| Compound | Symmetry | Case | observed | Functional | Calculated band gap [eV] |
|---|---|---|---|---|---|
| LiCu3TiSe4 | No. 215 | - | band gap = 1.86 eV (powder, diffuse reflectance) | DD-r²SCANH with spin-orbit coupling | 2.35 |
| KNa3Th2P4 | P-3m1 | - | - | HSE06 hybrid DFT | 2.13 |
| K2Sn2S5 | No. 15 | - | band gap = 2.36 eV (monoclinic) | HSE06+D3 | 2.54 |
| CaLaH5 | No. 123 | - | - | r2SCAN meta-GGA | 1.10 |
| ThSnI6 | No. 163 | - | - | HSE06 hybrid DFT | 2.34 |
| Cs2RbYF6 | No. 225 | - | - | HSE06 hybrid DFT | 8.42 |
| Co5Si2B | No. 140 | - | - | r2SCAN meta-GGA | 0.00 |
| Cs2NaRhI6 | No. 225 | - | - | r²SCAN+rVV10 | 0.83 |
| TlCa2BiO6 | No. 146 | - | - | HSE06 hybrid DFT | 2.74 |
| Ba2Cu2ThTe5 | No. 8 | - | - | r²SCAN+rVV10 | 0.50 |
| Sc3Te4I | No. 8 | - | - | HSE06 hybrid DFT | 1.01 |
| K2Zn3O4 | C2/c | - | - | HSE06 hybrid DFT | 3.18 |
| Rh5AuZn4 | No. 123 | - | - | r2SCAN meta-GGA | 0.00 |
| ZnScON | No. 156 | without spin polarization | - | HSE06+D3 | 3.17 |
| CaAcNi4 | P63mc | - | - | r2SCAN meta-GGA | 0.00 |
| CuScTe2 | No. 122 | - | - | HSE06 hybrid DFT | 1.83 |
| B2 ScPd | - | - | band gap = 0 eV (CsCl type, a metal, no gap) | r2SCAN meta-GGA | 0.00 |
| potassium pentafluorodistannate(II) | No. 143 | - | - | r2SCAN meta-GGA | 3.28 |
| Y4Te3S4 | No. 12 | - | - | HSE06 hybrid DFT | 1.63 |
| β-hafnium nitride iodide | - | - | - | DD-r²SCANH with spin-orbit coupling | 1.70 |
| wurtzite-derived Zn3MoN4 | - | - | - | HSE06 hybrid DFT | 3.29 |
| BaBiO2Cl | No. 63 | - | band gap = 3.71 eV (powder, UV-vis diffuse reflectance) | DD-r²SCANH with spin-orbit coupling | 5.11 |
| PbMgGe2Cl14 | No. 147 | - | - | HSE06 hybrid DFT | 2.82 |
| ordered Ga0.25Al0.75As | No. 156 | - | Ga0.25Al0.75As (alloy, F-43m): band gap = 2.0 eV (300 K, indirect, Schottky barrier photoresponse) | HSE06+D3 | 2.06 |